Computed values

Experimentally, Cu2MgSnS4 (I-42m) has a band gap of 1.6 eV.
Task: estimate the hybrid DFT (HSE06) result for stannite-type Cu$_{2}$MgSnS$_{4}$.
Answer: calculated least direct gap 1.48 eV

Q: What does r²SCAN+rVV10 give for Y$_{2}$SiSe (I4$_{1}$/amd, tetragonal) (remark: the crystal is unstable)?
A: The energy given off on taking up O2 is 11.60 eV per molecule.

Task: estimate the r²SCAN+rVV10 result for an epsilon-Zn(OH)$_{2}$(111) slab.
Answer: surface energy 0.8 J/m²

Q: What does DFT (r2SCAN) give for Ag$_{2}$InGaTe$_{4}$ (I$\bar{4}$, tetragonal)?
A: The density is 5.84 g/cm³, the energy above competing phases is 2 meV/atom and the cohesive energy is 2.86 eV/atom.

Measurements on La5Si3 (I4/mcm) find a volume of 28.05 Å³/atom (diffraction).
Q: What does DFT (r2SCAN) give for La$_{5}$Si$_{3}$ (P6$_{3}$/mcm, hexagonal)?
A: The volume is 30 Å³ per atom.

Q: What does diffusion Monte Carlo on cohesion (with LDA's fixed nodes) give for CaMg$_{3}$O$_{4}$ (Cmmm, orthorhombic)?
A: The cohesive energy by diffusion Monte Carlo is 5.14 eV per atom.

Q: What does r²SCAN+U give for juangodoyite Na$_{2}$Cu(CO$_{3}$)$_{2}$ (remark: the magnetic order is undecided)?
A: The magnetic moment is 0.1 μB per atom.

Q: What does DFT (r2SCAN) give for Ni2HfGa (Fm-3m)?
A: The formation energy is -0.6 eV per atom.

In the lab, MnNi6Al (alloy, Pm-3m) shows a saturation moment per atom of 0.4662 μB (vibrating sample magnetometer down to 4.2 K).
Task: estimate the DFT (r2SCAN) result for MnNi6Al (Fm-3m).
Answer: largest atomic moment 3.48 μB, magnetisation 0.82 T, size of the spin polarisation at Fermi level 21.7 % and lead of parallel spins over the best other order 36 meV per magnetic atom

Task: estimate the DFT (r2SCAN) result for cubic Laves phase YIr$_{2}$.
Answer: shear modulus 91 GPa and Young's modulus 240 GPa

Q: What does the RPA on formation and cohesion (on r²SCAN's orbitals) give for Mn$_{3}$Al$_{4}$Si$_{2}$ (C2, monoclinic) (remark: from α-Mn)?
A: The formation energy by the RPA is -0.195 eV per atom.

Task: estimate the DFT (r2SCAN) result for Y$_{3}$Ni$_{6}$Ge$_{2}$ (Im$\bar{3}$m, cubic).
Answer: magnetic moment 0.0 μB per atom